## LiBaBi (space group P63/mmc)
r²SCAN+SOC results
computed band gap: 0.4 eV

## Mn1 Pd1 (space group P4/mmm)
DFT-HSE06 results
remark: doubtful: it relaxed to a cell whose proportions differ from the given one's by over 8%
computed band gap: 0.0 eV

## xenon (space group P63/mmc)
DFT (LDA) results
computed band gap: 5.8 eV
experiment: Xe (solid, Fm-3m): band gap = 9.33 eV

## N5 Nb1 Ti4 (space group I4/mmm)
DFT-PBEsol results
computed band gap: 0.0 eV

## Eu2 Hg1 Se1 Te2 (space group I4/mmm)
DFT-HSE06 results
remark: doubtful: it relaxed to a cell whose proportions differ from the given one's by over 8%
computed band gap: 0.3 eV

## Mo1 Nb7 (space group P4/mmm), ε_biax = -1.5% in the (110) plane
DFT-r2SCAN results
computed band gap: 0.0 eV

## beta-tin(II) sulfide (space group Cmcm)
HSE12s results
computed band gap: 0.6 eV
experiment: SnS (phase not stated): band gap = 1.1 eV (indirect, bulk)

## Pt5ZnAl2 (space group Cmmm)
DFT-HSE06 results
computed band gap: 0.0 eV

## Ca2Au2Ga3Al (space group Cm), +2.4% uniaxial strain along [100]
DFT-r2SCAN results
computed band gap: 0.0 eV

## La2W2C3 (space group C2/m)
DFT-HSE06 results
computed band gap: 0.0 eV

## Cr1 F6 Sr2 (space group Cmce)
GW (G₀W₀@r²SCAN) results
computed band gap: 5.5 eV

## CH7B3O (space group P-1)
HSE06+D3(BJ) results
computed band gap: 5.6 eV

## strontium orthostannate (space group P42/ncm), under uniaxial strain of +1% in the [001] direction
DFT-r2SCAN results
computed band gap: 3.5 eV
experiment: unstrained Sr2SnO4 (Cmce): optical gap = 4.6 eV (roughly, at an unstated temperature, by optical absorption)

## Co1 Sn1 (space group C2/m)
DFT-HSE06 results
computed band gap: 0.0 eV
experiment: Co1 Sn1 (P6/mmm): band gap = 0 eV (metallic, no gap)

## La2 O2 Sn1 (space group I4/mmm)
AM05 results
computed band gap: 0.0 eV

## Al1 Sc2 (space group P63/mmc), ε_biax = +0.5% in the (10-10) plane
optB88-vdW results
computed band gap: 0.0 eV

## CoSnO3 (space group R-3), -3% uniaxial strain along [0001], other dimensions held
DFT (LDA) results
computed band gap: 0.0 eV

## delafossite AgScO2 (space group R-3m)
GW (G₀W₀@PBE) results
computed band gap: 3.5 eV
experiment: optical gap = 3.8 eV (powder, diffuse reflectance)

## strontium indate (space group R-3m)
M08-HX results
computed band gap: 4.9 eV
experiment: SrIn2O4 (orthorhombic, Pnma): band gap = 3.67 eV (powder, diffuse reflectance)

## Nb1 O6 Pb2 Sc1 (space group P4/mmm)
DFT-PBEsol results
computed band gap: 1.4 eV
experiment: Nb1 O6 Pb2 Sc1 (alloy, Pm-3m): band gap = 3.2 eV (optical absorption edge)

## Mn1 O2 S1 Se1 Sr2 Zn1 (space group P3m1)
SOGGA results
computed band gap: 0.5 eV

## beta-krypton difluoride, 8 GPa
r²SCAN+rVV10 results
computed band gap: 2.9 eV

## Hg6 Mg2 Sr1 (space group Immm), lattice parameters set to SrMg2Zn6 values
DFT-HSE06 results
computed band gap: 0.0 eV

## In1 La1 Se1 Te1 (space group R3m)
DSH results
computed band gap: 1.3 eV